Computed values

Li2V2Os2SnPb [P-4m2, No. 115] / M08-SO / computed electronic band gap 3.1 eV
RbMgBi [P4/nmm, No. 129] / HSE06 / computed electronic band gap 0.9 eV
Y3PBi2 [P-3m1] / N12 / computed electronic band gap 0.0 eV
(100)-oriented CdHgS2 surface [Pna2_1, No. 33], 14.3 Å thick / sX-LDA / computed electronic band gap 1.4 eV
(010)-oriented K2HgTe2 surface [C2/m, No. 12], 10.6 Å thick / r²SCAN+D3(BJ)-ATM / computed electronic band gap 2.1 eV
(110)-oriented SrSb2 surface [P2_1/m, No. 11], 6.4 Å thick / optB88-vdW / computed electronic band gap 0.2 eV
(001)-oriented Bi2SO6 surface [C2/c, No. 15], 3.9 Å thick / r²SCAN / computed electronic band gap 4.1 eV
(001)-oriented Pt3Sn4 surface [C2/m, No. 12], 16.2 Å thick / r²SCAN+SOC / computed electronic band gap 0.0 eV
Sb2S3 [P-1, No. 2], two-dimensional structure, 2-layer / LDA / computed electronic band gap 2.0 eV [experiment: bulk Sb2S3 (orthorhombic stibnite, Pnma): band gap = 1.7 eV (single crystal, optical absorption)]
(111)-oriented Ti3In surface [Pm-3m, No. 221], 9.5 Å thick / r²SCAN / computed electronic band gap 0.0 eV
(100)-oriented Ti5Te surface [Cmmm, No. 65], 6.0 Å thick / HSE03 / computed electronic band gap 0.0 eV
HfZrTiNi4P4 [Pm, No. 6] / BEEF-vdW / computed electronic band gap 0.0 eV
MgSc2Au4In, thin film exposing the (11-20) face, thickness ≈ 12 Å, indexed as {110} in the underlying cubic cell, Al substituted for the outermost In / optB88-vdW / computed electronic band gap 0.0 eV
AsSe2 [C2, No. 5], two-dimensional structure, 2-layer / HSE03 / computed electronic band gap 2.1 eV
ZrTi3Co2Ni2Ge4 [Pm, No. 6] / r²SCAN+rVV10 / computed electronic band gap 0.0 eV
(100)-oriented HfSeTe surface [F-43m, No. 216], 9.7 Å thick / HISS / computed electronic band gap 0.6 eV